Tm2In (P63/mmc): calculated and measured properties

Volume: calculated: r²SCAN 26.65 Å³/atom; PBEsol 27.34 Å³/atom; PET-OMat-S (machine-learned potential) 27.15 Å³/atom | lab: 26.58 Å³/atom (diffraction)
Lattice constant c: calculated: PBEsol 6.746 Å | lab: 6.621 Å (diffraction)
Lattice constant a: calculated: PBEsol 5.299 Å | lab: 5.274 Å (diffraction)